HSE06 gives Pb3Sn3SSe5 (P3m1) a lattice constant a of 4.280 Å, a lattice constant c of 21.15 Å, a density of 6.951 g/cm³ and a mean distance to the nearest neighbour of 2.958 Å. HSE06+D3 predicts that monoclinic CH7N7O4 (Pc) (+1.5% (001) biaxial strain) has a lattice constant a of 3.529 Å, a lattice constant b of 7.387 Å, a lattice constant c of 13.51 Å, a density of 1.712 g/cm³, a mean distance to the nearest neighbour of 1.114 Å and a shortest distance from N to its first shell of neighbours of 1.006 Å. Experiment gives CH7N7O4 (Pc) a = 3.599 Å (single crystal, 293 K, single-crystal X-ray diffraction, on the paper's own axes).